Calculated properties

Q: What does PBE give for a (100)-oriented surface of beta-Sn (I4_1/amd) (8.9 Å thick film)?
A: The WF is 4.11 eV.
As measured, it has a work function of 4.4 eV ((100) face).

Q: What does rVV10 give for a sheet of AlB3N4 (remark: doubtful: it includes the strain energy of another functional's geometry)?
A: The alloy formation energy referenced to the corresponding BN and AlN sheets is 262.7 meV per atom.

Q: What does PBEsol give for silicon substituting for aluminum in KAlTe2 (I4/mcm) (-2% biaxial strain in the (001) plane, 1/8 doping)?
A: The theoretical largest gap near EF is 1.041 eV and the theoretical energy separation between the highest filled and lowest empty states is 0.000 eV.

Q: What does LDA give for MgZnSe2 (P6_3mc)?
A: The theoretical lowest direct bandgap is 1.347 eV.

Q: What does HSE06 give for Al2AsBi (R3m)?
A: The theoretical lowest direct bandgap is 0.409 eV.

Q: What does PBE+D3(BJ) give for the (001) surface of Cu (Fm-3m) (7.2 Å film)?
A: The WF is 4.65 eV.
Measurements on it find a work function of 4.6 eV (single crystal, (001) face).

Q: What does PBE give for gallium substituting for tin in CdSnF6 (R-3) (+3% biaxial strain in the (0001) plane, 1/4 doping)?
A: The theoretical largest gap near EF is 3.758 eV and the theoretical energy separation between the highest filled and lowest empty states is 0.000 eV.

Q: What does optB88-vdW give for NbSiC2 (P-4m2) (remark: doubtful)?
A: The density of electronic states g(E) within roughly 0.4 eV on either side of the Fermi level is 0.583 states/eV per atom.

Task: estimate the PET-OMAD-S (machine-learned potential) result for zincblende CdTe (F-43m).
Answer: mean atomic volume 34.3 Å3/atom
Measurements on it find a volume of 34.01 Å³/atom (diffraction).

Q: What does r2SCAN give for a (0001)-oriented surface of Mn3Sn (P6_3/mmc) (4.3 Å thick film)?
A: The magnetization M is 2.95 μB/atom.

Task: estimate the HSE06 result for a (110)-oriented surface of YbH2 (Pnma) (7.4 Å thick film) (remark: 4f levels left out).
Answer: E_vac − E_CBM 1.63 eV

Q: What does HSE06 give for a sheet of Cu2WS2Se2 (Cmm2) (1 ML) (remark: doubtful)?
A: The ionization energy is 6.25 eV.

Q: What does PBE give for mercury substituting for silver in LiAgCl2 (I4_1/amd) (1/8 substitution) (remark: doubtful: it includes the strain energy of another functional's geometry)?
A: The substitution energy E_sub is 0.64 eV.

Task: estimate the PBEsol result for PtNi6 (C2/m) (remark: doubtful: it includes the strain energy of another functional's geometry).
Answer: enthalpy of formation 0.00 eV/atom

Q: What does PBE+D3(BJ) give for sulfur substituting for tellurium (site 4 of 4) in Ni11Ge2Te4 (P4mm) (S doping level: 25%)?
A: The density of electronic states g(E) within roughly 0.4 eV on either side of the Fermi level is 0.650 states/eV per atom.

Q: What does HSE06@PBE give for a (10-10)-oriented surface of LuF3 (P-3m1) (9.9 Å thick film)?
A: The ionization energy is 11.22 eV.